First-principles data

* rock-salt titanium monocarbide: PBEsol Hill-averaged Poisson ratio 0.212, longitudinal wave speed c_L in a polycrystal 10.18 km s⁻¹, speed of sound (shear waves, polycrystal) 6.155 km s⁻¹, θ_D from elastic constants 943.4 K, average Fermi velocity 5.593 10⁵ m/s [expt.: Poisson's ratio = 0.19 (bulk value), longitudinal speed of sound = 10.09 km/s (ceramic, 96% dense, pulse-echo ultrasonic), transverse speed of sound = 6.1 km/s (ceramic, 96% dense, pulse-echo ultrasonic), Debye temperature = 860 K (calorimetric)]
* AlHf7N2 [#225], keeping the Ti7AlN2 lattice: PBEsol Hill-averaged Poisson ratio 0.329, longitudinal wave speed c_L in a polycrystal 5.844 km s⁻¹, speed of sound (shear waves, polycrystal) 2.953 km s⁻¹, θ_D from elastic constants 410.3 K
* PbS3Sn [#221], pressurized to 12 GPa: LDA Hill-averaged Poisson ratio 0.329, longitudinal wave speed c_L in a polycrystal 5.275 km s⁻¹, speed of sound (shear waves, polycrystal) 2.663 km s⁻¹, θ_D from elastic constants 322.4 K
* WZn6 [#225]: r2SCAN Hill-averaged Poisson ratio 0.294, longitudinal wave speed c_L in a polycrystal 4.628 km s⁻¹, speed of sound (shear waves, polycrystal) 2.499 km s⁻¹, θ_D from elastic constants 331.0 K
* UTi2 [Fd-3m]: r2SCAN Hill-averaged Poisson ratio 0.363, longitudinal wave speed c_L in a polycrystal 3.796 km s⁻¹, speed of sound (shear waves, polycrystal) 1.762 km s⁻¹, θ_D from elastic constants 223.6 K
* FeIn3 [#136]: r2SCAN Hill-averaged Poisson ratio 0.256, longitudinal wave speed c_L in a polycrystal 4.378 km s⁻¹, speed of sound (shear waves, polycrystal) 2.506 km s⁻¹, θ_D from elastic constants 301.4 K
* half-Heusler titanium nickel tin [#216]: r2SCAN Hill-averaged Poisson ratio 0.265, longitudinal wave speed c_L in a polycrystal 5.735 km s⁻¹, speed of sound (shear waves, polycrystal) 3.242 km s⁻¹, θ_D from elastic constants 416.0 K [expt.: Poisson's ratio = 0.271 (half-Heusler, polycrystal, hot-pressed), Debye temperature = 417 K (calorimetric, low-temperature specific heat)]
* F2HIn [#194]: r2SCAN (remark: doubtful: two programs disagree under PBEsol) Hill-averaged Poisson ratio 0.469, speed of sound (shear waves, polycrystal) 0.650 km s⁻¹, θ_D from elastic constants 83.25 K